We ran QSGW on Cs₂NaInBi₂ (Ibam, No. 72) and found that its minimum direct band gap (QSGW) is 1.19 eV.

Measurements on LiGaS2 (Pna21) find an optical gap of 4.02 eV (at 80 K, from a Tauc plot of absorption, on a single crystal). When LiGaS2 (Pna21) is calculated with QSGW, the minimum direct band gap (QSGW) is 5.55 eV.